Sr2ZnWO6 (P21/c): theory against experiment

Volume
- expt.: 12.52 Å³/atom (diffraction)
- calculated, PET-OMat-S (machine-learned potential): 13.08 Å³/atom
- calculated, r2SCANh: 12.42 Å³/atom
- calculated, HSE06: 12.51 Å³/atom
- calculated, PET-MAD-S 1.6 (machine-learned potential): 12.5 Å³/atom
- calculated, LDA: 12.08 Å³/atom
- calculated, PBE0: 12.5 Å³/atom
- calculated, r2SCAN+rVV10: 12.37 Å³/atom
- calculated, vdW-DF-C09: 12.43 Å³/atom
- calculated, PBEsol: 12.39 Å³/atom
- calculated, PET-OMAD-S (machine-learned potential): 12.4 Å³/atom
- calculated, r²SCAN: 12.5 Å³/atom
- calculated, WC: 12.49 Å³/atom
- calculated, CHGNet 0.3.0 (machine-learned potential): 13.11 Å³/atom
- calculated, PBE: 12.9 Å³/atom

Highest zone-center phonon (calculated without LO-TO splitting)
- expt.: 855 cm⁻¹ (powder, Raman)
- calculated, r²SCAN: 840 cm⁻¹